Simulation summary

rocksalt PbTe by r2SCAN+rVV10 => bulk modulus B0 45 GPa; vs measured: bulk modulus = 45.6 GPa (rock salt, 0 K, ultrasonic wave velocity in single crystal)
ThCr2Si2-type Ni2KSe2 (I4/mmm, #139) by r2SCAN meta-GGA => magnetic polarization (J = μ_0M) from r2SCAN 0.27 T, anisotropy field μ0H_A (self-consistent r2SCAN) 9.4 T, (BH)max upper limit (r2SCAN, self-consistent) 15 kJ/m³, self-consistent magnetic hardness factor κ at the r2SCAN level 4.14
Zr4CN3 (R-3m, #166) by r2SCAN meta-GGA => heat of formation -1.7 eV/atom
Ca2Pt6Si3 (calcium platinum silicide) (P-62m, #189), (31-40) facet by r2SCAN meta-GGA => γ_surf 1.3 J/m2
BiInS2 (bismuth indium sulfide) (Cmcm, #63) by r2SCAN meta-GGA => mass density 6.20 g/cm^3, E_hull (compound itself excluded from the hull) 188 meV atom⁻¹, cohesive energy (E_coh) 3.03 eV/atom, N(EF) 0.08 per eV per atom
HoTiGe (holmium titanium germanide) (P4/nmm, #129) by PBEsol+DMFT at 600 K with a fixed double counting, paramagnetic (remark: 4f levels left out; 4f moments left out) => PM-state E_gap (DMFT) 0.0 eV, DFT+DMFT mass enhancement factor 1.27, DMFT-calculated electronic heat capacity coefficient per f.u. 8.6 mJ/(mol K²), largest single-axis instantaneous local moment from dynamical mean-field theory 1.67 μB, largest PM-state long-lived site magnetic moment along one axis calculated with DMFT 0.37 μB
RbNiH3 (rubidium nickel hydride) (P6_3/mmc, #194) by r2SCAN meta-GGA => mass density 3.53 g/cm^3, E_hull (compound itself excluded from the hull) -18 meV atom⁻¹, cohesive energy (E_coh) 2.74 eV/atom
Ni3P (I-4), (130) surface, no spin by r2SCAN meta-GGA => work function Φ 4.8 eV
Pt2SnSb3 (platinum tin antimonide) (P2_1, #4) by r2SCAN meta-GGA => bulk modulus B0 112 GPa
ZnMnS2 (zinc manganese sulfide) (P3m1, #156) by HSE06 hybrid DFT => calculated VBM–CBM gap 3.3 eV
ordered GeSe0.5S0.5 (Pmc2_1, #26) by HSE06 hybrid DFT => calculated VBM–CBM gap 1.6 eV; vs measured: GeSe0.5S0.5 (alloy, Pnma): band gap = 1.28 eV (optical absorption)
TiPt2 (Immm), (001) surface by r2SCAN meta-GGA => γ_surf 2.1 J/m2
ordered HgGe0.5Si0.5As2 (I-4, #82) by HSE06 with spin-orbit coupling => calculated VBM–CBM gap 0.0 eV
AgMgGaTe3 (silver magnesium gallium telluride) (Cm, #8) by r2SCAN meta-GGA => heat of formation -0.6 eV/atom
CuAsF7 (Imma, #74) by G₀W₀@HSE06 => minimum spin-conserving direct band gap (HSE06+G0W0) 8.22 eV, spin splitting of the conduction band edge (HSE06+G0W0) 0.00 eV, Eg (G0W0/HSE06) 8.21 eV, valence band edge spin splitting (HSE06+G0W0) 0.00 eV
intermetallic MnCoGa (P-3m1, #164), double counting: fixed, bands: pbesol, kelvin: 600 by PBEsol+DMFT at 600 K with a fixed double counting => magnetic-ion PDOS normalized to the total DOS at the poorer DMFT gap edge (0 when the gap is absent or determined by a wide band) 0.00 %
Cr3RhN (chromium rhodium nitride) (Pm-3m, #221) by r2SCAN meta-GGA => heat of formation -0.3 eV/atom
Tl8S3I2 (C2/m, #12), (1 1 0) facet by r2SCAN+rVV10 => γ_surf 0.2 J/m2
YPtSb (F-43m) by the RPA on a second structure type (on r2SCAN's orbitals) => random phase approximation (RPA) energy difference, PbFCl prototype minus this structure 231 meV atom⁻¹, absolute RPA energy difference relative to the PbFCl-type structure 231 meV atom⁻¹
In2Cr3O8 (indium chromium oxide) (C2/m, #12) by HSE06 hybrid DFT => calculated VBM–CBM gap 0.8 eV
Rb3Ca2Cl7 (I4/mmm) by HSE06 hybrid DFT => calculated VBM–CBM gap 6.2 eV
Rh2AgZn3 (P4/mmm) by r2SCAN meta-GGA => calculated VBM–CBM gap 0.0 eV
AlSI (Pca21) by r2SCAN meta-GGA => volume per atom 33 Å3/atom
Li2NiSiO4 (Pmn21) by r2SCAN+U => net spin moment 0.0 Bohr magnetons per atom